First-principles data

According to PET-OMAD-S (machine-learned potential), Rb3Y2P3 [R-3m] has a volume of 41.3 Å³ per atom.
According to PET-OMAD-S (machine-learned potential), corderoite (Hg3S2Cl2) has a volume of 25.6 Å³ per atom. Measurements on it find a volume of 25.60 Å³/atom (diffraction).
At the DFT-r2SCAN level, In3Cu5O4 (indium copper oxide) [C2, monoclinic] (biaxially strained by +2% in the (001) plane) shows a volume of 16.7 Å³ per atom.
At the SevenNet-0+D3(BJ) (machine-learned potential) level, tin dioxide [R32, rhombohedral] shows a volume of 26.2 Å³ per atom. In experiments on SnO2 (P42/mnm), the volume is 11.91 Å³/atom (diffraction).